Computed values

When SrRu₂Se₆ (P3̄1m, #162) is calculated with r²SCAN, the reflectance at 589 nm is 43.40 %, the refractive index at 589 nm is 3.666, the extinction coefficient at 589 nm is 2.034, the refractive index at 193 nm is 1.617 and the extinction coefficient at 193 nm is 1.396.
When NiAuIn (Imma, #74) (uniaxial strain ε = +0.8% along [010]) is calculated with MS-B86bl, the density of states within about 0.2 eV of the Fermi level is 0.458 states/eV per atom.
We ran r²SCAN on PtCu5Al4 (P3m1) (remark: doubtful) and found that its density of states within about 0.2 eV of the Fermi level is 0.288 states/eV per atom.
We ran r²SCAN on MgScAl6 (P4/mmm) (+1% biaxial strain in the (001) plane) and found that its density of states within about 0.2 eV of the Fermi level is 0.384 states/eV per atom and its mean in-plane stress, positive in tension is 1.828 GPa.
We ran MACE-MPA-0 (machine-learned potential) on CrNi₆Sn (P4/mmm, #123) and found that its formation energy is -0.09 eV per atom.
We ran revPBE0 on SrNbNO2 (P4mm) and found that its calculated band gap is 4.26 eV. In experiments on SrNbNO2 (perovskite, I4/mcm), the band gap is 1.8 eV (powder, UV-vis diffuse reflectance spectroscopy).
When Ta₂GaC (R3̄m, #166) is calculated with GGA-PBEsol, the density of states within about 0.2 eV of the Fermi level is 0.450 states/eV per atom and the mean Fermi velocity is 5.140 10⁵ m/s.
We ran BEEF-vdW on LaRu2In2B (P4/mmm) and found that its volume is 19.2 Å³ per atom.
We ran r²SCAN on Sc2GaSb (Cmcm) (remark: doubtful: the k-mesh, or the interpolation on it, may be too coarse) and found that its shortest distance from Sc to its first shell of neighbours is 2.840 Å.
We ran HSE on NbV₄Rh (F4̄3m, #216) and found that its density of states within about 0.2 eV of the Fermi level is 0.794 states/eV per atom.
When PtCo₂Cu₂Al₅ (C2/m, #12) is calculated with GGA-PBEsol, the calculated band gap is 0.00 eV.
When TaRuCoCu (Pmmm, #47) is calculated with AM05, the magnetic moment is 0.14 μB per atom.
We ran SevenNet-l3i5 (machine-learned potential) on MgMn₂Pt₉ (P4/mmm, #123) (remark: without LO-TO splitting) and found that its highest zone-center phonon is 259 cm⁻¹.
When MgCu2SiS4 (Pmn21) (-0.75% biaxial strain in the (100) plane) is calculated with r²SCAN, the hole mass (harmonic mean over directions) is 0.901 m_e, the energy relative to the unstrained cell is 0.949 meV/atom and the mean in-plane stress, positive in tension is -0.834 GPa.
We ran PBEsol+DMFT on Ti₆GeSb (Pm3̄, #200) and found that its largest lasting moment of a d shell in the paramagnet is 0.301 μB, its largest instantaneous moment of a d shell is 1.686 μB and its mass enhancement of the quasiparticles is 1.296.
We ran GGA-PBEsol on Sc2In3AlN6 (P3m1) and found that its bulk modulus is 201 GPa.
When MgCoAu₂B (P4/mmm, #123) is calculated with GGA-PBEsol, the density of states within about 0.2 eV of the Fermi level is 0.556 states/eV per atom, the spin polarisation near the Fermi level is -33.25 % and the largest spin moment on one atom is 0.800 μB.
We ran MACE-MPA-0+D3(BJ) (machine-learned potential) on Hg₂Zn₅O₇ (I4̄m2, #119) (remark: without LO-TO splitting) and found that its highest zone-center phonon is 507 cm⁻¹.
When TaCo₂Al₅ (I4/mmm, #139) (pressure: 6 GPa) is calculated with PET-OMAD-S (machine-learned potential), the volume is 12.9 Å³ per atom.
When Hf₂WSi₂Ge (Cmmm, #65) is calculated with PET-MAD-S 1.6 (machine-learned potential), the lowest optical phonon at the zone centre (negative if imaginary) is 45.22 cm⁻¹.
We ran r²SCAN on Mg5RhZn (P4/mmm) and found that its volume is 19.5 Å³ per atom.
When CdCo₂AsP (I4mm, #107) is calculated with MACE-MPA-0 (machine-learned potential) (remark: without LO-TO splitting), the highest zone-center phonon is 309 cm⁻¹.
When W2Ta3Ni (P4/mmm) is calculated with rev-vdW-DF2, the density of states within about 0.2 eV of the Fermi level is 0.951 states/eV per atom.
We ran vdW-DF3-opt1 on CsSnBiBr₆ (P312, #149) and found that its calculated band gap is 2.47 eV.
We ran GGA-PBEsol on Au₅NiSb (P4/mmm, #123) and found that its bulk modulus is 131 GPa.
We ran DFT-LDA on C₁₆H₄Br₄N₄ (P1̄, #2) (remark: doubtful) and found that its hole mass (harmonic mean over directions) is 1.166 m_e.
We ran HSE on Ba₄Si₂N₄Br₂ICl (P1, #1) and found that its volume is 28.3 Å³ per atom.
We ran GGA-PBEsol on ordered Hf₀.₇₅Zr₀.₂₅O₂ (R3̄m, #166) (pressure: 10 GPa) and found that its calculated smallest direct gap is 3.768 eV.
We ran optB88-vdW on anatase-type SnO₂ and found that its electron effective mass is 0.18 electron masses. In the lab, SnO2 (P42/mnm) shows an electron mass of 0.3 m_e (density-of-states).
We ran MACE-MPA-0 (machine-learned potential) on Hf4WN4 (I4/m) and found that its volume is 12.4 Å³ per atom.
We ran SevenNet-l3i5 (machine-learned potential) on MoCo3Si2 (P4/mmm) (on the lattice of MoRu3Si2) and found that its elastic constant C44 is 40.32 GPa, its Poisson's ratio (Hill average) is 0.374, its longitudinal speed of sound in a polycrystal is 3.544 km/s, its transverse speed of sound in a polycrystal is 1.591 km/s and its elastic Debye temperature is 224.5 K.
We ran PBEsol0 on tetragonal SrTiO₃ (I4/mcm, #140) ((001)-plane biaxial strain: -1%) and found that its calculated smallest direct gap is 4.152 eV. Experimentally, unstrained SrTiO3 (perovskite, I4/mcm) has a band gap of 3.26 eV (single crystal, 3 K, optical absorption).